Computed values

Crystal & Space group & System & Method & Remark & Result & experimental value \\
\hline
Pt2PdCoSe6 & R-3 & - & PET-OMat-S (machine-learned potential) & - & shear modulus (Hill average) 18.85 GPa; Young's modulus (Hill average) 50.50 GPa; elastic constant C11 124.1 GPa; elastic constant C12 50.13 GPa; elastic constant C13 31.26 GPa; elastic constant C33 52.06 GPa & - \\
Nb3Te4 & P63/m & Ca substituting for Nb, 1 in 12 & HSE & - & substitution energy -0.52 eV & - \\
BiSn5Sb4 & I4/mmm & - & BLYP & - & calculated band gap 0.00 eV & - \\
Fr2PdH6 & Fm-3m & (110) surface, 9.6 Å film & r2SCAN+rVV10+SOC & doubtful: it includes the strain energy of another functional's geometry & surface energy 0.23 J/m2 & - \\
Mo3TaS7Se & P3m1 & - & rVV10 & - & density of states within about 0.4 eV of the Fermi level 0.206 states/eV per atom & - \\
Bi2ZnCaBa (1 0 0) surface & Cmc21 & 7.1-Å-thick slab & HSE & - & calculated smallest direct gap 0.620 eV & - \\
CdZn5Se4S2 & P31m & - & MGGAC & - & calculated band gap 2.54 eV & - \\
Cu4Pt5Pd & P2/m & - & PET-OMat-S (machine-learned potential) & - & bulk modulus 193 GPa & - \\
HfCu8In3 & P1 & neutral In-on-Cu antisite (site 2 of 4), 36-atom cell, from the pure elements & r²SCAN & - & defect formation energy 1.33 eV & - \\
Ni4CaBaGe2 & P-6m2 & Cu-on-Ni substitution (6-fold site), 1 of 16 replaced & GGA-PBEsol & - & substitution energy 0.24 eV & - \\
Cd2MgSSe2 & P3m1 & - & PET-OMat-S (machine-learned potential) & - & elastic constant C44 31.16 GPa; Poisson's ratio (Hill average) 0.281; longitudinal speed of sound in a polycrystal 4.378 km/s; transverse speed of sound in a polycrystal 2.416 km/s; elastic Debye temperature 286.8 K & - \\
Al3CuZr3Ge2 & P-62m & Ga-on-Ge substitution, 1 of 6 replaced & r²SCAN & - & substitution energy 0.10 eV & - \\
dolomite-type BaB2SnO6 & - & Pb-on-Sn substitution, 1 of 4 replaced & HSEsol & - & calculated widest gap near the Fermi level 4.282 eV; calculated gap between filled and empty levels 4.282 eV & - \\
tantalum(IV) selenide & Cmcm & - & rev-vdW-DF2 & - & volume 22.2 Å³/atom & TaSe2 (P63/mmc): volume 21.67 Å³/atom (diffraction) \\
AuBa2Si & R3m & - & GGA-PBEsol & without LO-TO splitting & top optical phonon 237 cm-1 & - \\
Al4ZnFe3 & P4/mmm & neutral Zn-on-Fe antisite defect (site 2 of 3), 32-atom supercell, referenced to the pure elements & GGA-PBEsol & - & defect formation energy 0.28 eV & - \\
AlPd4 (0 0 1) surface & P213 & 13.2-Å-thick slab & r²SCAN & - & mean distance to the nearest neighbour 2.571 Å; distance between the film's outermost nuclei 12.44 Å; shortest distance between two atoms 2.418 Å & - \\
Hf2MnRh & P4/mmm & Cr substituting for Mn, 1 in 8 & GGA-PBEsol & - & density of states within about 0.4 eV of the Fermi level 0.571 states/eV per atom; spin polarisation near the Fermi level -3.65 %; net spin moment of the cell 0.305 μB; largest spin moment on one atom 0.229 μB & - \\
V2RuBaO8 (10-10) surface & P-3m1 & 9.5-Å-thick slab & r2SCAN+D3(BJ)-ATM & - & net moment 0.17 μB/atom & - \\
Hf2PdH2 & I4/mmm & (101) surface, 12.2 Å film & r²SCAN & - & density of states within about 0.2 eV of the Fermi level 0.556 states/eV per atom & - \\
Li4Cs4Se3S & Cm & - & HSE & doubtful: the cell and its end members may not have kept one structure & energy of mixing from CsLiSe and CsLiS in the Cmcm structure 1.016 meV/atom & - \\
Zr2Ge & P-62m & - & SevenNet-l3i5 (machine-learned potential) & - & shear modulus (Hill average) 33.89 GPa; Young's modulus (Hill average) 92.66 GPa; elastic constant C11 157.2 GPa; elastic constant C12 105.2 GPa; elastic constant C13 96.73 GPa; elastic constant C33 140.0 GPa & - \\
YHfN2 & R-3m & - & GGA-PBEsol & without LO-TO splitting & top optical phonon 561 cm-1 & - \\
MoWV2Si8 & P2/m & Sn-on-Si substitution (next to 1 Mo, 5 Si, 2 V and 2 W), 1 of 16 replaced & HSE & doubtful: it includes the strain energy of another functional's geometry & substitution energy 2.15 eV & - \\
PdEuGe3 & I4mm & - & GGA-PBEsol & - & volume 19.5 Å³/atom & - \\
NiV2S4 & C2/m & (010) surface, 6.3 Å film & HSE & - & density of states within about 0.2 eV of the Fermi level 0.317 states/eV per atom & - \\
filled Re3B-type V3PN & - & - & GGA-PBEsol & - & volume 10.8 Å³/atom & - \\
GaInAsSb & P-4m2 & P-on-As substitution (next to 4 Ga), 1 of 8 replaced & GGA-PBEsol & - & substitution energy 0.06 eV & - \\
lithium tetrathioantimonate & Pmn21 & - & GGA-PBEsol & - & energy of formation -0.85 eV/atom & - \\
Ga2Ni2RuFeMn2 & P-4m2 & - & SevenNet-0 (machine-learned potential) & - & energy of mixing from MnRuNiGa and MnFeNiGa in the F-43m structure 4.498 meV/atom & - \\
gamma-H4NBr & P4/nmm & freestanding sheet, 1 ML & r2SCAN+D3(BJ) & - & calculated band gap 5.50 eV & - \\
BaZn2Sb2 & P-3m1 & (11-20) surface, 9.1 Å film & r2SCAN+D3(BJ)-ATM & - & ionization energy 3.64 eV & - \\